hcp Ir (pressure: 20 GPa) was studied in MEAM (force field), where its mean atomic volume equals 14 A^3/atom. Experiment gives Ir (Fm-3m) at ambient pressure a volume of 14.15 Å³/atom (diffraction).
Within LAK, orthorhombic ZnMnTe$_{2}$ (Pmmm) (cell parameters taken from CdMnTe$_{2}$) is found to have a density of states N(E) averaged over approximately E$_{F}$ ± 0.4 eV of 0.208 states/eV per atom and a maximum site-projected spin moment of 4.311 μ_B.
Within PET-OMat-S (machine-learned potential), orthorhombic Mn$_{3}$Co$_{2}$Ni (Cmmm) is found to have a bulk modulus of 161 GPa.
Within DFT-LDA, trigonal ZrWS$_{3}$Se (P3m1) (remark: doubtful: it includes the strain energy of another functional's geometry) is found to have a heat of formation of -1.1 eV/atom.